Calculated properties

2H-LaBr2 in P63/mmc, compare: mixture / RPBE / volume in RPBE 43.68 Å³ per atom / formation energy in RPBE -1.812 eV per atom / largest moment on an atom in RPBE 0.37 μB [experiment: volume = 33.71 Å³/atom (diffraction)]
LiTlO₂ in I4₁/amd, compare: structure / RPBE / volume in RPBE 12.97 Å³ per atom / formation energy in RPBE -0.943 eV per atom
NiAl in P2₁3, compare: structure / RPBE / volume in RPBE 12.68 Å³ per atom / formation energy in RPBE -0.613 eV per atom [experiment: NiAl (Pm-3m): volume = 11.96 Å³/atom (diffraction), formation enthalpy = -120 kJ/mol (give or take 0.041, by oxide melt solution calorimetry)]
NaLi₅(CO₃)₃ in P1, compare: mixture / RPBE / volume in RPBE 10.97 Å³ per atom / formation energy in RPBE -1.757 eV per atom
Li2Mg5Ni3O10 in P-1, compare: mixture / RPBE / volume in RPBE 9.53 Å³ per atom / formation energy in RPBE -1.745 eV per atom / largest moment on an atom in RPBE 1.08 μB
ZrCuSi2 in P4/nmm, compare: mixture / RPBE / volume in RPBE 15.93 Å³ per atom / formation energy in RPBE -0.507 eV per atom
CsSrBr₃ in Pnma, compare: mixture / RPBE / volume in RPBE 45.79 Å³ per atom / formation energy in RPBE -2.030 eV per atom
CsRbAu₂ in C2/c, compare: mixture / RPBE / volume in RPBE 44.99 Å³ per atom / formation energy in RPBE -0.342 eV per atom
YPt₂Al in P6₃/mmc, compare: mixture / RPBE / volume in RPBE 19.35 Å³ per atom / formation energy in RPBE -1.168 eV per atom
KMoO₃ in Pm3̄m, compare: mixture / RPBE / volume in RPBE 12.62 Å³ per atom / formation energy in RPBE -1.833 eV per atom / largest moment on an atom in RPBE 0.00 μB
VO in Pmmn, compare: mixture / RPBE / volume in RPBE 9.93 Å³ per atom / formation energy in RPBE -1.532 eV per atom / largest moment on an atom in RPBE 1.85 μB [experiment: VO (Fm-3m): volume = 8.57 Å³/atom (diffraction); VO (face-centred cubic, Fm-3m): formation enthalpy = -431.8 kJ/mol, or -2.238 eV/atom (298 K)]
LiBO₂ in I4̄2d, compare: mixture / RPBE / volume in RPBE 7.53 Å³ per atom / formation energy in RPBE -2.218 eV per atom [experiment: LiBO2 (P21/c): volume = 9.26 Å³/atom (diffraction), formation enthalpy = -246.7 kcal/mol (298 K)]
Li₅DyS₄ in R3̄m, compare: mixture / RPBE (remark: 4f levels left out) / volume in RPBE 19.89 Å³ per atom / formation energy in RPBE -1.472 eV per atom
Pt2SnSi in Pmmn, compare: mixture / RPBE / volume in RPBE 18.76 Å³ per atom / formation energy in RPBE -0.571 eV per atom
SmAg₄In in F4̄3m, compare: mixture / RPBE (remark: 4f levels left out) / volume in RPBE 21.77 Å³ per atom / formation energy in RPBE -0.234 eV per atom
Rb₃Sc₂CrO₆ in C2/m, compare: mixture / RPBE / volume in RPBE 14.99 Å³ per atom / formation energy in RPBE -2.110 eV per atom / largest moment on an atom in RPBE 2.52 μB